r2SCAN meta-GGA run on orthorhombic TaNbO₅ (space group No. 26), under biaxial strain of -0.75% in the (001) plane finished: cell length a = 3.531 Å, unit cell dimension b = 11.97 Å, c lattice constant = 5.615 Å, calculated density = 4.949 g/cm³, mean NN distance = 1.854 Å, minimum distance from Ta to its nearest neighbors = 1.819 Å
r2SCAN+D3(BJ) run on monoclinic TaPtSe₄ (space group No. 10) finished: cell length a = 5.954 Å, unit cell dimension b = 3.644 Å, c lattice constant = 6.275 Å, calculated density = 8.439 g/cm³, mean NN distance = 2.547 Å, β angle of the conventional unit cell = 90.23 degrees
GGA-PBEsol run on ZrSnS₄, nanosheet, uniaxial strain εyy = +0.75%, y in-plane and ⊥ shortest lattice vector finished: cell length a = 3.625 Å, unit cell dimension b = 6.425 Å, mean NN distance = 2.546 Å, separation of the outermost nuclei along the surface normal = 2.919 Å, minimum distance from Zr to its nearest neighbors = 2.544 Å, distance from Zr to its farthest first-shell neighbor = 2.616 Å
GGA-PBE run on AgIn2 (space group I4/mmm), started as I4/mmm finished: cell length a = 3.286 Å, c lattice constant = 12.88 Å, calculated density = 8.062 g/cm³, mean NN distance = 3.055 Å, minimum distance from Ag to any other atom = 3.055 Å
GGA-PBE run on monoclinic ordered Sn₀.₁₈₇₅Si₀.₃₁₂₅Ge₀.₅ (space group No. 8), ordered, space group Cm, 50% unlike pairs finished: cell length a = 13.63 Å, unit cell dimension b = 4.117 Å, c lattice constant = 14.30 Å, calculated density = 4.529 g/cm³, mean NN distance = 2.470 Å, β angle of the conventional unit cell = 99.92 degrees
GGA-PBEsol run on chalcopyrite CuGaSe2 (space group I-42d) finished: cell length a = 5.590 Å, c lattice constant = 11.12 Å, calculated density = 5.568 g/cm³, mean NN distance = 2.402 Å, minimum distance from Ga to its nearest neighbors = 2.445 Å, distance from Ga to its farthest first-shell neighbor = 2.445 Å; vs expt.: a = 5.618 Å, density = 5.56 g/cm³ (chalcopyrite)
GGA-PBE run on orthorhombic BaSrRu₂O₆ (space group No. 44), under biaxial strain of +2.4% in the (001) plane finished: cell length a = 5.799 Å, unit cell dimension b = 8.189 Å, c lattice constant = 5.593 Å, calculated density = 6.541 g/cm³, mean NN distance = 2.145 Å, minimum distance from Ru to its nearest neighbors = 2.021 Å
GGA-PBE run on tetragonal VMnP (space group No. 129), under biaxial strain of +3% in the (110) plane (remark: doubtful) finished: cell length a = 3.493 Å, c lattice constant = 6.244 Å, calculated density = 5.970 g/cm³, mean NN distance = 2.414 Å, minimum distance from V to its nearest neighbors = 2.474 Å, distance from V to its farthest first-shell neighbor = 2.768 Å
GGA-PBE run on monoclinic LiCoF₄ (space group No. 14), [100] axis strained uniaxially by +1% (remark: not the ground state) finished: cell length a = 5.560 Å, unit cell dimension b = 4.755 Å, c lattice constant = 5.633 Å, calculated density = 3.487 g/cm³, mean NN distance = 1.926 Å, minimum distance from Li to its nearest neighbors = 2.018 Å; vs expt.: LiCoF4 (P21/c): a = 5.435, b = 4.653, c = 5.539 Å (170 K, neutron powder diffraction, on the paper's own axes)
GGA-PBEsol run on θ-Ni₂Si finished: cell length a = 3.870 Å, c lattice constant = 4.914 Å, calculated density = 7.579 g/cm³, mean NN distance = 2.309 Å; vs expt.: a = 3.805, c = 4.89 Å (θ (Ni2In type)), density = 7.88 g/cm³ (θ, hexagonal, X-ray)
r2SCAN meta-GGA run on orthorhombic TiNb₃O₈ (space group No. 71), under biaxial strain of -2% in the (001) plane finished: cell length a = 5.822 Å, unit cell dimension b = 6.593 Å, c lattice constant = 6.933 Å, calculated density = 5.672 g/cm³, mean NN distance = 1.955 Å, minimum distance from Ti to its nearest neighbors = 1.935 Å
GGA-PBEsol run on vacancy-ordered double perovskite Cs₂PtCl₆, [111] axis strained uniaxially by +0.5% finished: cell length a = 10.21 Å, calculated density = 4.209 g/cm³, mean NN distance = 2.608 Å, minimum distance from Pt to its nearest neighbors = 2.323 Å, distance from Pt to its farthest first-shell neighbor = 2.323 Å, average Poisson strain = -0.102 %; vs expt.: unstrained Cs2PtCl6 (Fm-3m): density = 4.197 g/cm³; unstrained Cs2PtCl6 (cubic, Fm-3m): a = 10.19 Å (powder X-ray diffraction)